crystal  space group  system  functional  remark  calculated band gap [eV]  measured
SrTe (strontium telluride)  P6₃/mmc, No. 194  (101̄0)-oriented surface, 8.0 Å film  DFT-HSE06  -  2.85  bulk SrTe (Fm-3m): smallest direct gap = 3.6 eV (optical spectroscopy)
Al₂As₃Ga₂Sb  Cm, No. 8  -  OFR2  doubtful: so small a gap may close between the k-points  0.05  -